{"compound": "orthorhombic CuGeO3", "space_group": "Pmma", "system": "sheet, 2 layers", "method": "r²SCAN+D3(BJ)", "remark": "not the ground state", "ionization energy [eV]": 6.86}
{"compound": "Pb5SnTe6(010) surface", "space_group": "No. 12", "system": "20.4-Å-thick slab", "method": "WC", "ionization energy [eV]": 4.35}
{"compound": "MgCd2Zn2Se5", "space_group": "R3m", "system": "(11-20) surface, 4.1 Å film", "method": "optPBE-vdW", "ionization energy [eV]": 6.03}
{"compound": "orthorhombic-I hafnium(IV) oxide(010) surface", "system": "15.0-Å-thick slab", "method": "PBEsol", "ionization energy [eV]": 7.15}
{"compound": "Cs2NaCrF6(110) surface", "space_group": "No. 225", "system": "6.1-Å-thick slab", "method": "HSE06", "ionization energy [eV]": 6.46}
{"compound": "Cd3ZnSe3Te(010) surface", "space_group": "No. 8", "system": "4.3-Å-thick slab", "method": "PBEsol", "ionization energy [eV]": 5.82}
{"compound": "TaO2 (tantalum(IV) oxide)", "space_group": "No. 88", "system": "(110) surface plane, 6.8-Å-thick slab", "method": "SG4", "ionization energy [eV]": 4.19}
{"compound": "SnGe4S2Te3(11-20) surface", "space_group": "No. 160", "system": "4.1-Å-thick slab", "method": "PBEsol", "ionization energy [eV]": 4.82}
{"compound": "Na2TlPO4(100) surface", "space_group": "No. 121", "system": "8.4-Å-thick slab", "method": "r²SCAN+D3(BJ)", "ionization energy [eV]": 5.94}
{"compound": "RaBe2P2", "space_group": "I4/mmm", "system": "(100) surface, 5.6 Å film", "method": "r²SCAN+D3(BJ)-ATM", "ionization energy [eV]": 3.88}
{"compound": "RbSbTe2", "space_group": "R3m", "system": "(11-20) surface, 8.9 Å film", "method": "HSE06", "ionization energy [eV]": 4.40}
{"compound": "Mg2HgZnTe4(11-20) surface", "space_group": "No. 156", "system": "6.7-Å-thick slab", "method": "PBEsol", "ionization energy [eV]": 5.50}
{"compound": "In2GaAl2Sb5", "space_group": "I-4m2", "system": "(100) surface, 8.9 Å film", "method": "r²SCAN", "ionization energy [eV]": 4.84}
{"compound": "MgGaNO(100) surface", "space_group": "No. 29", "system": "14.0-Å-thick slab", "method": "LDA", "ionization energy [eV]": 5.31}
{"compound": "CsCaInBr6(11-20) surface", "space_group": "No. 149", "system": "10.8-Å-thick slab", "method": "HSE06", "ionization energy [eV]": 7.39}
{"compound": "TlAsSe3", "space_group": "P21", "system": "(100) surface, 14.3 Å film", "method": "HISS", "ionization energy [eV]": 5.23}
{"compound": "W2S3Te", "space_group": "P2/m", "system": "sheet, 2 layers", "method": "rVV10", "ionization energy [eV]": 5.76}
{"compound": "LiPoO2Br(010) surface", "space_group": "No. 11", "system": "8.2-Å-thick slab", "method": "PBEsol", "ionization energy [eV]": 6.41}
{"compound": "NaLiBe2P2", "space_group": "P-3m1", "system": "(11-20) surface, 3.6 Å film", "method": "LDA", "ionization energy [eV]": 4.42}
{"compound": "AlBN2(11-20) surface", "space_group": "No. 160", "system": "4.3-Å-thick slab", "method": "sX-LDA", "ionization energy [eV]": 5.64}
{"compound": "VNbO4(001) surface", "space_group": "No. 13", "system": "10.0-Å-thick slab", "method": "v2-sregTM", "ionization energy [eV]": 4.87}
{"compound": "SrSeO4 (strontium selenate)", "space_group": "No. 88", "system": "(001) surface plane, 9.1-Å-thick slab", "method": "HSE06", "ionization energy [eV]": 8.46}
{"compound": "Hf2ZrS4Se2", "space_group": "No. 5", "system": "isolated sheet, 1 layer thick", "method": "rVV10", "ionization energy [eV]": 6.22}
{"compound": "Mg2SeTe(11-20) surface", "space_group": "No. 160", "system": "6.6-Å-thick slab", "method": "revTPSS", "ionization energy [eV]": 5.75}
{"compound": "NaLuSe2(11-20) surface", "space_group": "No. 166", "system": "4.0-Å-thick slab", "method": "PBEsol", "ionization energy [eV]": 5.63}
{"compound": "Ge2SSe", "space_group": "No. 14", "system": "isolated sheet, 1 layer thick", "method": "LDA", "ionization energy [eV]": 4.93, "measured": "Ge2SSe (alloy, Pnma): ionisation energy 5.6 eV (XPS)"}
{"compound": "Cr2TeO6", "system": "thin film exposing the (001) face, ca. 9 Å thick", "method": "rMGGAC", "ionization energy [eV]": 7.31}
{"compound": "BaZnO2 (barium zinc oxide)", "space_group": "No. 33", "system": "(100) surface plane, 12.6-Å-thick slab", "method": "r²SCAN", "ionization energy [eV]": 2.85}
{"compound": "Li2Ba2ZrS5(010) surface", "space_group": "No. 12", "system": "6.0-Å-thick slab", "method": "r²SCAN+rVV10", "ionization energy [eV]": 4.57}
{"compound": "Cs2MgI4", "space_group": "I4/mmm", "system": "(100) surface, 8.7 Å film", "method": "r²SCAN", "ionization energy [eV]": 5.25}
{"compound": "β-osmium tetraphosphide(001) surface", "system": "18.7-Å-thick slab", "method": "optB88-vdW", "ionization energy [eV]": 5.28}
{"compound": "half-Heusler TiRhSb(110) surface", "space_group": "No. 216", "system": "4.3-Å-thick slab", "method": "HSE06", "ionization energy [eV]": 4.59}